Simulation summary

DFT-r2SCAN run on GaAl₃N₄ (space group Cc, monoclinic) finished: calculated VBM–CBM gap = 4.14 eV; vs measured: Al0.75Ga0.25N (alloy, wurtzite, P63mc): band gap 5.25 eV (film, 300 K, deep-UV photoluminescence)
DFT-PBEsol run on YSc2N3 (space group P-3m1), -2% biaxial strain in the (10-10) plane finished: volume per atom = 11.8 Å³/atom
DFT-PBEsol run on PtCu6 (space group R-3m), at 5 GPa finished: volume per atom = 11.8 Å³/atom
rev-vdW-DF2 run on Ge₂Au₂Te₅ (space group P-3m1, trigonal), on the lattice of Ge2Ga2Te5 (remark: doubtful) finished: near-Fermi-level density of states (DOS, window half-width ≈ 0.2 eV) = 0.497 states/eV per atom
r²SCAN+D3(BJ) run on BaIn₂Al₂ (space group Imm2, orthorhombic) finished: near-Fermi-level density of states (DOS, window half-width ≈ 0.2 eV) = 0.239 states/eV per atom
HSE03 run on B4 magnesium selenide, +3% biaxial strain in the (11-20) plane finished: calculated VBM–CBM gap = 3.16 eV; vs measured: unstrained MgSe (zinc blende, F-43m): band gap 4.05 eV (300 K)
rev-vdW-DF2 run on TaVO5 (space group I4mm), at 4 GPa finished: volume per atom = 16.5 Å³/atom; vs measured: TaVO5 (Pnma) at ambient pressure: volume 16.19 Å³/atom (diffraction)
DFT (LDA) run on VW₂MoS₈ (space group P3m1, trigonal) finished: net magnetization = 0.00 μB/atom